Simulation summary

When hexagonal Pt2InSn2 (#194) is calculated with r2SCAN, the calculated energy band gap is 0.00 eV.
When monoclinic Na2Mn2S3 (#15) is calculated with HSE06, the calculated energy band gap is 3.50 eV.
We ran r2SCAN on alpha-Ti3O5 and found that its calculated energy band gap is 0.00 eV. In experiments on Ti3O5 (C2/m), the band gap is 0.3 eV (single crystal, 295 K, onset of optical conductivity from polarized reflectivity).
When orthorhombic SrYCuS3 (#62) is calculated with HSE06, the calculated energy band gap is 2.28 eV.